DFT results

Calculations on monoclinic Sc5Th2Zr3C2N8 (Cm) with r2SCAN meta-GGA yield a shear modulus of 116 GPa and an elastic modulus (E) of 285 GPa.

With HSE06 hybrid DFT, we obtain for Ca12Ga8Al3Si12AsN36 (P1) a calculated lowest direct bandgap of 2.97 eV and a calculated electronic band gap Eg with SOC included of 2.90 eV.

Calculations on La2Mo3O12 (P-421m) with HSE06 hybrid DFT yield a calculated lowest direct bandgap of 5.21 eV. In the lab, La2Mo3O12 (crystalline La2Mo3O12 with isolated MoO4 tetrahedra, C2/c) shows a band gap of 3.6 eV (powder, diffuse reflectance).

With r2SCAN+rVV10, we obtain for the (31-1) monoclinic Zr8C2N surface (C2/m) an E_surf of 2.17 J m-2.

Calculations on the (110) tetragonal PdSiSe3 surface (P4212) (slab: large) with the study of adsorption in HSE06+D4 (starting from r2SCAN's structures) yield a CO adsorption energy (HSE06+D4) of -0.84 eV.

Calculations on the (111) cubic CeCu4Ag surface (F-43m) with PET-MAD, on structures that it relaxed and DFT didn't (remark: on the Cu side of (111), nearest to Ce and Cu) yield a dissociative adsorption energy of CH4 with fragments on neighboring sites, relaxed and evaluated with a machine-learned potential of 0.71 eV.

Calculations on tetragonal PbS2 (I4/mcm) with r2SCAN+rVV10 yield a shear modulus of 26 GPa and an elastic modulus (E) of 69 GPa.

Calculations on chalcopyrite BeSiAs2 with r2SCAN meta-GGA yield a ρ_calc of 4.10 g/cm^3, a signed distance to the hull of all other phases (positive above) of -118 meV per atom and an E_coh of 3.85 eV per atom.

Calculations on monoclinic Ba5AcZn2Ta4O18 (P2/m) with r2SCAN meta-GGA yield a ρ_calc of 8.31 g/cm^3, an E_coh of 6.42 eV per atom and a DOS(EF) of 0.294 per eV per atom.

With DD-r2SCANH with spin-orbit coupling, we obtain for BaAg2GeS4 (I-42m) a minimum direct energy gap less the fundamental gap with the dielectric-dependent hybrid DD-r²SCANH of 0.42 eV.

With HSE06, as a correction to r2SCAN+rVV10, we obtain for the (101) surface of Sr3AlO4F (I4/mcm) a HSE06 ionisation potential (IP) of 6.03 eV and a HSE06 electron affinity of 0.00 eV.

With r2SCAN meta-GGA, we obtain for Cu3AsTe4 (Pmn21) a heat of formation of -0.06 eV per atom.

Calculations on BaMg3GeBiF (P-3m1) with r2SCAN+rVV10 yield a magnetization M of 0.00 μB per atom.

Calculations on hexagonal ThHfMoRe3 (P63mc) (no spin) with r2SCAN meta-GGA yield a ρ_calc of 15.69 g/cm^3, an E_coh of 6.84 eV per atom and a DOS(EF) of 0.987 per eV per atom.

With r2SCAN meta-GGA, we obtain for the (0001) rhombohedral Tl2SrO2 surface (R-3m) an ionization potential (IP) of 5.19 eV.

Calculations on GeSi9 (I-4) with HSE06+D3 yield a calculated lowest direct bandgap of 1.78 eV, a calculated electronic band gap Eg with SOC included of 1.04 eV, a ρ_calc of 2.73 g/cm^3 and a signed distance to the hull of all other phases (positive above) of 4 meV per atom.

Calculations on monoclinic La5V2O12 (C2) with r2SCAN+U (remark: the magnetic order is undecided) yield a maximum atomic magnetic moment μ_max of 0.75 Bohr magnetons, a spontaneous magnetization of 0.04 T and a magnetic energy difference ΔE = E_other − EFM (lowest-energy other order) of 0.0 meV per magnetic atom.

With r2SCAN meta-GGA, we obtain for monoclinic Ta9Sn2C6 (Cm) (no spin) a heat of formation of -0.49 eV per atom.

With r2SCAN+rVV10, we obtain for In3W4N6 (P-6m2) a magnetization M of 0.00 μB per atom.

Calculations on orthorhombic Hf2TiO6 (P212121) with HSE06 hybrid DFT yield a magnetization M of 0.00 μB per atom.

Calculations on tetragonal VZn (P4/nmm) with r2SCAN meta-GGA yield a ρ_calc of 6.88 g/cm^3, a signed distance to the hull of all other phases (positive above) of 122 meV per atom, an E_coh of 3.02 eV per atom and a DOS(EF) of 0.62 per eV per atom.

With HSE06 hybrid DFT, we obtain for orthorhombic YWO4 (Cmmm) a heat of formation of -2.70 eV per atom.

Calculations on Lu2Cr2WO12 (Fddd) with r2SCAN meta-GGA yield a ρ_calc of 5.77 g/cm^3, a signed distance to the hull of all other phases (positive above) of 12 meV per atom and an E_coh of 5.96 eV per atom.

Calculations on orthorhombic InSn2Bi (Pmmn) with r2SCAN+rVV10 yield a cell volume per atom of 28.1 Å³ per atom.

With r2SCAN+rVV10, we obtain for triclinic GdBi17As6Te18 (P1) (remark: the magnetic order is undecided) a maximum atomic magnetic moment μ_max of 7.03 Bohr magnetons, a spontaneous magnetization of 0.06 T and a magnetic energy difference ΔE = E_other − EFM (lowest-energy other order) of -1 meV per magnetic atom.

With r2SCAN+rVV10, we obtain for rhombohedral Au3WSbTe3 (R3m) a calculated lowest direct bandgap of 0.97 eV.

With the study of a defect (r2SCAN+rVV10, along one configuration coordinate), we obtain for Rb on Sr's site in Sr3Te2Br2 (R-3m) a room-temperature spectral width of the acceptor emission of 0.30 eV and a HR factor of the defect of 19.3.

With r2SCAN meta-GGA, we obtain for the (101) tetragonal SnGe2O6 surface (P42/mnm) an E_surf of 0.96 J m-2.

Calculations on the (11-1) triclinic TlBi15O8F32 surface (P1) with r2SCAN+rVV10 yield an E_surf of 0.52 J m-2.

With r2SCAN+rVV10, we obtain for Li2Ti5B12 (R-3m) a ρ_calc of 3.68 g/cm^3, an E_coh of 6.38 eV per atom and a DOS(EF) of 0.079 per eV per atom.

Calculations on CdGa2Se4 (R3) with HSE06 hybrid DFT yield a calculated band-gap energy of 2.44 eV. When CdGa2Se4 (defect chalcopyrite, I-4) is measured, the band gap is 2.32 eV (direct, unpolarized optical absorption).

Calculations on tetragonal Mn2FeB2 (P4/mbm) with r2SCAN meta-GGA yield an A({001})/A_total from the Wulff construction of 4 %.